Formula  Symmetry  Case  expt.  Theory  Remark  Calculated bandgap energy [eV]
layered perovskite distrontium titanate  -  -  band gap 3.25 eV (powder, photoelectrochemical photocurrent spectrum)  r2SCAN  -  2.41
Cs3Cu2I5  Pnma, orthorhombic  structure from r2SCAN with the rVV10 vdW correction  band gap 3.8 eV (single crystal)  TASK  -  4.03
layered perovskite neodymium dititanate  -  -  -  r2SCANh  4f levels left out  4.29
SrSn2Se4  Fdd2, orthorhombic  -  -  HSE06, corrected for spin-orbit coupling  it relaxed far from the starting structure  2.03
Ba2YGaTe5  Cmc21, orthorhombic  -  band gap 1.08 eV (powder, diffuse reflectance)  r2SCAN+D3  -  0.74
titanium(III) oxybromide  Pmmn, orthorhombic  -  optical gap 2.0 eV (roughly, between 4 and 300 K, by optical transmittance, on a single crystal)  PBE  it relaxed far from the starting structure  0.00
TlSe-type thallium indium telluride  -  -  band gap 0.86 eV (indirect)  LAK  -  1.38
Pb3Bi(PO4)3  Cc, monoclinic  using the r²SCAN-relaxed structure  -  mTASK  -  5.66
Ca3ZrSi2O9  P21/c  -  -  revPBE+D3  -  4.73
CsGdCdSe3  Cmcm  on the r2SCAN+rVV10 structure  band gap 2.6 eV (single crystal, (010) face)  HISS  -  3.51
orthorhombic disilver chromate  -  using the r²SCAN-relaxed structure  band gap 1.75 eV  HSE06 with spin-orbit coupling  -  2.45
europium diselenide  I4/mcm, tetragonal  -  -  HSE06+D3  -  0.63
TeCl4  C2/c  -  -  LDA  -  2.76
tetragonal thallium monosulfide  I4/mcm, tetragonal  -  band gap 1.1 eV (single crystal)  r2SCAN  -  0.80
thorium(IV) oxide  Fm-3m, cubic  -  band gap 5.75 eV  HSE06  -  6.13
alpha-bismuth orthotantalate  -  -  BiTaO4 (phase not stated): band gap 2.6 eV  HSE06  -  4.51
YAG (yttrium aluminium garnet)  -  -  band gap 8.0 eV  revPBE  -  4.65
famatinite-type Cu3SbSe4  -  using the r²SCAN-relaxed structure  band gap 0.31 eV  HISS  -  0.22
CrOCl  Pmmn  -  band gap 2.8 eV (bulk)  HSE06+D3  -  3.34
Tl2SnS3  C2/m, monoclinic  structure from r2SCAN with the rVV10 vdW correction  band gap 1.44 eV (indirect)  G0W0@HSE06  -  1.96
alpha-ThSi2-type lanthanum disilicide  -  using the r²SCAN-relaxed structure  band gap 0 eV (tetragonal, a metal, no gap)  HISS  -  0.00
lanthanum rhodium oxide  Pnma, orthorhombic  using the r²SCAN-relaxed structure  band gap 1.6 eV  HSE06  -  2.14
olivine-type beryllium aluminium oxide  -  -  band gap 9.0 eV (approximate value)  r2SCAN0  -  9.93
perovskite potassium trifluorocobaltate(II)  Pm-3m, cubic  -  -  PBE0  -  5.90
CsCl-type caesium bromide  Pm-3m, cubic  structure from r2SCAN with the rVV10 vdW correction  band gap 7.3 eV  B3LYP  -  6.15
LiSrBO3  P21/c, monoclinic  -  LiSrBO3 (P21/c): optical gap 5.81 eV (powder, sol-gel phosphor host, Gd-doped samples studied, diffuse reflectance)  r2SCAN+D4  -  5.25
Li2WO3(TeO3)  P21/c  on the r2SCAN structure  -  HISS  -  5.55
monoclinic copper germanium sulphide  -  -  band gap 1.59 eV (exciton photoluminescence)  vdW-DF3-opt2  -  0.11
GaCl3  C2/m  -  -  HSE06  -  5.83
ε-tellurium(IV) iodide  -  -  -  PBE+D3  -  1.44
Rb3Ta2AsS11  Cc  on the r2SCAN+rVV10 structure  optical gap 2.21 eV (powder, electronic absorption spectroscopy)  HSE06  -  2.78
kosmochlor (NaCrSi2O6)  -  -  -  revPBE  -  2.07